compound	space group	case	theory	remark	result	lab value
CaGeN2	I-42d	(110) surface, 3.8 Å film	PBE+D3(BJ)	-	surface energy 1.6 J/m²	-
monoclinic InGaPAs	No. 8	(010) slab, film thickness 10.2 Å	GGA-PBEsol	-	avg. NN distance rNN 2.424 Å; slab thickness between the outermost nuclei 8.872 Å; minimum distance between any two atoms 2.323 Å	-
HfZrO4	I41/a	(110) surface, 5.3 Å film	GGA-PBE	-	E_vac − E_VBM 5.6 eV	-
monoclinic Mn₂CoNiP₂	No. 11	(010) slab, film thickness 5.1 Å	PET-OMat-S (machine-learned potential)	-	surface energy 1.9 J/m²	-
trigonal TaMoSSe₃	No. 156	neutral point defect V_Mo, relative to the pure elements, supercell of 24 atoms	PBE+D3(BJ)	-	E_f 5.2 eV	-
orthorhombic zinc metatitanate (ZnTiO₃)	No. 33	(010) slab, film thickness 5.1 Å	PBE+U	-	electron affinity (EA) 3.2 eV	-
cubic MnFeIn₄O₈	No. 216	-	GGA-PBEsol	not the ground state	enthalpy of formation -1.4 eV/atom	-
tetragonal platinum dibismuthide (PtBi₂)	No. 139	-	LDA (VWN)	-	calculated energy gap 0.0 eV	PtBi2 (β, Pa-3): band gap 0 eV (a metal, no gap)
rhombohedral Ga₂NAs	No. 160	neutral point defect Cuᵢ, periodic cell with 28 atoms	r²SCAN	-	electronic DOS in a window of about ±0.4 eV centered on the Fermi energy 0.136 states/eV per atom	-
monoclinic WMoS₂Se₂	No. 6	two-dimensional (2D) nanosheet, 1 monolayer	PBE+D3(BJ)	-	calculated energy gap 1.6 eV	WMoS2Se2 (alloy, P63/mmc): optical gap 1.74 eV (nanostructure, UV-Vis absorbance)
monoclinic Ir₂PtNiSi₄	No. 6	point defect Au_Ir (next to 2 Ir, 2 Ni and 6 Si), substitution level 1/8	r²SCAN	-	electronic DOS in a window of about ±0.4 eV centered on the Fermi energy 0.224 states/eV per atom	-
orthorhombic hafnium titanate (HfTiO₄)	No. 31	(100) slab, film thickness 5.9 Å	HSEsol	-	electron affinity (EA) 3.0 eV	-
CuAuSn	I4/mmm	-	MACE-MPA-0 (machine-learned potential)	-	cell volume per atom 19 Å³/atom	-
YSc2InN4	C2/m	neutral Sc-on-Y antisite, 32-atom cell	GGA-PBE	-	calculated largest Eg near the Fermi energy 0.986 eV; calculated E_gap (HOMO-LUMO) 0.986 eV	-
monoclinic Ga₂AlAs₃	No. 8	neutral point defect As_Ga, periodic cell with 30 atoms	HSE06	doubtful	calculated largest Eg near the Fermi energy 0.990 eV	-
trigonal Cu₂SSe	No. 156	-	PET-MAD-S 1.6 (machine-learned potential)	-	Hill-averaged shear modulus GH 22.03 GPa; VRH-averaged elastic modulus E 59.95 GPa; C11 107.9 GPa; C12 67.74 GPa; C13 36.04 GPa; C33 151.3 GPa	-
In₂AlGaSe₂Te₂	-	two-dimensional (2D) nanosheet	GGA-PBE	-	a-axis lattice constant 4.078 Å; avg. NN distance rNN 2.638 Å; geometric thickness (center to center of the outermost atoms) 5.240 Å; mean Ga–neighbor distance (4 nearest neighbors) 2.626 Å; mean Al–neighbor distance (4 nearest neighbors) 2.572 Å	-
CdAl5	P2/m	(001) surface, 21.6 Å film	PET-OMAD-S (machine-learned potential)	-	surface energy 0.9 J/m²	-
GeSi2N4	Imma	neutral N interstitial, 28-atom cell	GGA-PBE	doubtful	total spin moment ms of the cell 0.492 μ_B; maximum spin magnetic moment on a single atom 0.198 μ_B	-
orthorhombic CsBaI₃	No. 62	(100) slab, film thickness 9.1 Å	WC	-	calculated energy gap 4.1 eV	-
3C-gallium phosphide	-	-	GGA-PBEsol	-	calculated minimum vertical band gap 1.798 eV	smallest direct gap 2.78 eV (298 K, at zone centre)
Sn₂Ge₆S₃Se₅	-	two-dimensional (2D) nanosheet	r²SCAN	doubtful: it relaxed to a cell whose proportions differ from the given one's by over 8%	calculated energy gap 1.4 eV	-
antifluorite Rb2Te	Fm-3m	P substituting for Te, 1 in 8	PW91	-	total spin moment ms of the cell 1 μ_B; maximum spin magnetic moment on a single atom 0.844 μ_B	-
LaSi2TaO8	I-4m2	(100) surface, 10.3 Å film	PW91	doubtful: it includes the strain energy of another functional's geometry	surface energy 0.4 J/m²	-